Crystal	Space group	System	Method	Remark	Result	experimental value
Mg2Al2Se5	P-3m1	P = 1 GPa	r²SCAN+D3(BJ)	doubtful	conduction-band effective mass 0.21 mₑ	-
wolframite-type gallium tantalate	-	(001)-plane biaxial strain: +1%	DFT (r2SCAN)	-	strain energy per atom 2.464 meV atom⁻¹; mean biaxial stress (tension positive) 3.656 GPa	-
Pd2Ge	P63/mmc	on the lattice of Pd2Sn	DFT (PBEsol)	-	density of electronic states g(E) within roughly 0.2 eV on either side of the Fermi level 0.636 states/eV per atom	-
SeO3	P-421c	-	SOGGA11	-	median energy of optical transitions 7.510 eV	-
La2RhCuGe4	Amm2	-	DFT (PBEsol)	-	E_f -0.8 eV/atom	-
BaCuSeF	P4/nmm	using the SrCuSeF cell parameters	DFT (PBEsol)	-	calculated band gap E_g 1.2 eV	unstrained BaCuSeF (P4/nmm): band gap = 3.0 eV (optical measurement)
Pd3Ge	Pmmn	-	BEEF-vdW	-	calculated band gap E_g 0.0 eV	-
Rb2HgF6	Fm-3m	uniaxial [001] strain of -1.6%	DFT (PBEsol)	doubtful: the average over energy may be far from the value at the Fermi level itself, and can even change the other way	density of electronic states g(E) within roughly 0.2 eV on either side of the Fermi level 0.975 states/eV per atom	-